Computed values

C27H22N2O (space group P-1, no. 2), at 2 gigapascals
functional: r2SCAN+D3(BJ)
remark: doubtful: the cell isn't fully relaxed
atomic volume: 7.9 Å³/atom
lab value: C27H22N2O (P-1) at ambient pressure: volume = 9.21 Å³/atom (110 K, diffraction)

VFe (space group P4/mmm, no. 123)
functional: LDA (VWN)
net magnetic moment μ: 0.40 μB/atom
lab value: VFe (Pm-3m): saturation moment per atom = 0.41 μB (saturation magnetisation)

In4NPSb2 (space group P3m1, no. 156)
functional: PET-MAD-S 1.6 (machine-learned potential)
ΔEf: 0.01 eV per atom

W8Re (space group I4/mmm, no. 139)
functional: HSE
calculated VBM–CBM gap: 0.00 eV

MgInH5 (space group Immm)
functional: SevenNet-l3i5 (machine-learned potential)
remark: without LO-TO splitting
highest-frequency Γ mode without LO–TO splitting: 1902 cm^-1

MoAs (space group P63/mmc, no. 194)
functional: BEEF-vdW
atomic volume: 16.5 Å³/atom

RbY2TlSe4 (space group P-6m2, no. 187)
functional: HSE
ΔEf: -1.78 eV per atom

2H-YCuO2 (space group P63/mmc), -3% biaxial strain in the (0001) plane
functional: r²SCAN
atomic volume: 14.7 Å³/atom

Ti8SiGeC4S2 (space group Imm2, no. 44), at 8 gigapascals
functional: r²SCAN
d_max from Ti to its first coordination shell: 2.126 Å
volume change: -4.076 %

Pt2Pb3 (space group P-3m1, no. 164)
functional: PET-OMat-S (machine-learned potential)
Hill shear modulus: 13.35 GPa
VRH-averaged elastic modulus E: 37.39 GPa
single-crystal elastic constant C11: 87.49 GPa
single-crystal elastic constant C12: 60.80 GPa
single-crystal elastic constant C13: 55.90 GPa
single-crystal elastic constant C33: 62.23 GPa

Chevrel-phase Mo3Te4
functional: GGA-PBEsol
ΔEf: -0.26 eV per atom

WRhCoCu (space group F-43m)
functional: WC
remark: doubtful
max. atomic spin moment ms: 0.552 Bohr magnetons

CuAsSe4 (space group C2/m), +5.4% shear strain between [100] and [010]
functional: GGA-PBEsol
DOS within ~0.2 eV of EF: 0.522 states/eV per atom
energy difference ΔE with respect to the unstrained lattice: 2.616 meV per atom
σ_shear: 0.811 GPa

TaCo5Al4 (space group P4/mmm, no. 123)
functional: RPA@r2SCAN
ΔEf: -0.43 eV per atom

Pt3AuZn4 (space group P4/mmm, no. 123)
functional: MACE-MPA-0 (machine-learned potential)
single-crystal elastic constant C44: 56.36 GPa
isotropic Poisson ratio (VRH): 0.352
longitudinal wave velocity of the polycrystalline aggregate: 3.900 km s⁻¹
transverse elastic wave velocity in the polycrystal: 1.864 km s⁻¹
elastic-constant Debye temperature TD: 253.4 K

Ta2CrCo (space group P4/mmm, no. 123)
functional: GGA-PBEsol
remark: without LO-TO splitting
highest-frequency Γ mode without LO–TO splitting: 289 cm^-1

La12Zn3Al (space group P4/mmm, no. 123)
functional: SG4
DOS within ~0.4 eV of EF: 1.293 states/eV per atom

MgCd2SnO4 (space group Imm2, no. 44), at 20 gigapascals
functional: GGA-PBEsol
DOS within ~0.2 eV of EF: 0.154 states/eV per atom

BeCdSnSiP4 (space group I-4, no. 82)
functional: r²SCAN
atomic volume: 20.7 Å³/atom

NbCoAl5 (space group P4/mmm, no. 123)
functional: PET-OMat-S (machine-learned potential)
Hill shear modulus: 66.44 GPa
VRH-averaged elastic modulus E: 166.1 GPa
single-crystal elastic constant C11: 178.5 GPa
single-crystal elastic constant C12: 76.12 GPa
single-crystal elastic constant C13: 66.25 GPa
single-crystal elastic constant C33: 223.2 GPa

C3H6N6O5 (space group P21/c), at 1.5 GPa
functional: HSE06+D3(BJ)
remark: doubtful
average electron effective mass: 7.66 m_0

Hg4MgSe4Te (space group Imm2, no. 44)
functional: GGA-PBEsol
atomic volume: 29.7 Å³/atom

Mg4Ce2PtCu (space group Amm2)
functional: PBEsol+SOC
DOS within ~0.2 eV of EF: 2.453 states/eV per atom
max. atomic spin moment ms: 0.662 Bohr magnetons
maximum on-site orbital magnetic moment (absolute value): 0.804 Bohr magnetons

Tl2HfCl4Br2 (space group C2/m, no. 12)
functional: GGA-PBEsol
atomic volume: 28.7 Å³/atom

Ti2Nb2CrN5 (space group R3m, no. 160)
functional: HSE
calculated VBM–CBM gap: 0.00 eV

Al3N2As (space group I-4m2, no. 119), +1.5% biaxial strain in (001), no Poisson relaxation
functional: r²SCAN
avg. NN distance rNN: 2.042 Å
shortest As–neighbor distance in the first coordination shell: 2.358 Å
d_max from As to its first coordination shell: 2.358 Å

TaAg8 (space group I4/mmm), -1.6% biaxial strain in the (001) plane
functional: GGA-PBEsol
DOS within ~0.2 eV of EF: 0.585 states/eV per atom
energy difference ΔE with respect to the unstrained lattice: 1.928 meV per atom
average in-plane normal stress (+ tensile, − compressive): -1.209 GPa

C10H4F2O2S (space group Pnma, no. 62)
functional: r2SCAN+D3(BJ)
average electron effective mass: 2.64 m_0

Be4ZnTe5 (space group I-4m2)
functional: GGA-PBEsol
ΔEf: -0.35 eV per atom

In2Ga4AlAs7 (space group R3m, no. 160)
functional: PET-OMAD-S (machine-learned potential)
lowest q = 0 optical phonon frequency ν_opt (minus sign if imaginary): 27.14 cm^-1

TaV2Mo3 (space group I4/mmm, no. 139)
functional: GGA-PBEsol
calculated VBM–CBM gap: 0.00 eV

Pb3CdSe4 (space group I4/mmm, no. 139), I4/mmm site ordering
functional: r²SCAN
DOS within ~0.4 eV of EF: 0.049 states/eV per atom
configurational energy (P4/mmm ordering taken as zero): 3.818 meV per atom